rhombohedral AlKSbH [R3m, no. 160], under biaxial strain of +1% in the (0001) plane by r²SCAN -> unit-cell parameter a 4.403 angstrom, c 18.98 angstrom, D_calc 2.952 g/cm^3, average distance from each atom to its closest neighbor 2.200 angstrom, minimum distance from K to its nearest neighbors 2.794 angstrom, longest K bond length in the first coordination shell 2.794 angstrom
orthorhombic NiAl [Cmmm, no. 65] by BEEF-vdW -> mean atomic volume 14 Å³/atom; vs measured: NiAl (Pm-3m): volume = 11.96 Å³/atom (diffraction)
tetragonal CaC2 [P42/mnm, no. 136] by evGW0@r2SCAN -> calculated energy band gap 4.4 eV
monoclinic Sn4MgSe5 [C2/m, no. 12] by PBE0 -> calculated energy band gap 0.8 eV
hexagonal TaHfB4 [P6/mmm, no. 191], in the unit cell of HfZrB4 by GGA-PBEsol -> D(E) averaged from about 0.2 eV below to about 0.2 eV above EF 0.235 states/eV per atom, ħω_p (directional average) 7.046 eV, Drude ħω_p (ab-plane component) 7.189 eV, intraband plasma frequency ωp (E ∥ c) 6.749 eV, (ρλ)_avg over directions 9.120 10⁻¹⁶ Ω m², (ρλ)_ab 8.756 10⁻¹⁶ Ω m²
orthorhombic WTiGe4 [F222, no. 22] by r²SCAN -> electrical resistivity at 300 K 62 μΩ cm
tetragonal RhRuBa2Ge2 [P-4m2, no. 115] by SCAN+rVV10 -> D(E) averaged from about 0.2 eV below to about 0.2 eV above EF 0.555 states/eV per atom
tetragonal SnZn2Te4 [P-42m, no. 111] by AM05 -> maximum zone-centre vibrational frequency of the computational cell 205.1 1/cm
orthorhombic RhCoIr2Ba2B4 [C222, no. 21] by HSE (remark: without LO-TO splitting) -> highest-frequency Γ mode without LO–TO splitting 761 1/cm
tetragonal Pd5AgV2 [I4/mmm, no. 139] by r²SCAN (remark: not the ground state) -> lowest zone-centre optic mode frequency (negative when imaginary) 64.62 1/cm
rock salt CaSe [Fm-3m, no. 225] by GGA-PBEsol -> calculated minimum direct energy gap 2.870 eV; vs measured: smallest direct gap = 4.9 eV
tetragonal TiScP2 [P4/mmm, no. 123] by SevenNet-0 (machine-learned potential) -> lowest zone-centre optic mode frequency (negative when imaginary) 77.21 1/cm
trigonal Al2Ga2N3As [P3m1, no. 156], under biaxial strain of +1% in the (0001) plane by GGA-PBEsol -> D(E) averaged from about 0.2 eV below to about 0.2 eV above EF 0.128 states/eV per atom, strain energy per atom 1.962 meV atom⁻¹, mean biaxial stress (tension positive) 2.477 GPa
tetragonal Ga2CaSiN4 [I-42m, no. 121], under 12 GPa by r²SCAN -> mean atomic volume 11 Å³/atom
monoclinic Sn2CdBeSbAs3 [Cm, no. 8], under biaxial strain of -1.2% in the (001) plane by SevenNet-0 (machine-learned potential) (remark: without LO-TO splitting) -> highest-frequency Γ mode without LO–TO splitting 431 1/cm
orthorhombic AgSr2 [Pnnm, no. 58], under 1 GPa by PET-OMat-S (machine-learned potential) -> mean atomic volume 42 Å³/atom
tetragonal Zn4O3S [I-42m, no. 121] by LMBJ -> calculated minimum direct energy gap 2.746 eV
monoclinic CaBaN4 [C2, no. 5], under biaxial strain of -2% in the (001) plane by HSE (remark: doubtful: the k-mesh, or the interpolation on it, may be too coarse; without LO-TO splitting) -> highest-frequency Γ mode without LO–TO splitting 1679 1/cm
In2PSb [Cm] by GGA-PBEsol -> vt (polycrystal) 2.168 km/s, θD from the mean sound velocity 232.7 K
monoclinic ZrLiNaSe3 [C2/m, no. 12] by PET-OMAD-S (machine-learned potential) -> polycrystalline shear modulus in the Voigt-Reuss-Hill approximation 25.11 GPa, modulus of elasticity (Hill average) 61.92 GPa, maximum zone-centre vibrational frequency of the computational cell 272.5 1/cm, excess enthalpy over a mechanical mixture of C2/m Na2ZrSe3 and C2/m Li2ZrSe3 4.392 meV atom⁻¹, ν_VRH 0.233, longitudinal acoustic velocity (polycrystalline average) 3.986 km/s
ZrAuIn [P63mc] by r2SCAN+SOC -> D(E) averaged from about 0.2 eV below to about 0.2 eV above EF 0.269 states/eV per atom
LuNi4Au [F-43m] by r²SCAN -> mean atomic volume 13 Å³/atom
tetragonal AgBaSi3 [I4mm, no. 107] by r²SCAN -> mean atomic volume 21 Å³/atom
hexagonal Zn2Y2Te [P-6m2, no. 187] by r²SCAN -> D_calc 5.939 g/cm^3, average distance from each atom to its closest neighbor 2.855 angstrom, unit-cell parameter a 4.262 angstrom, c 7.750 angstrom, average distance from the Zn site to its 3 nearest neighbors 2.461 angstrom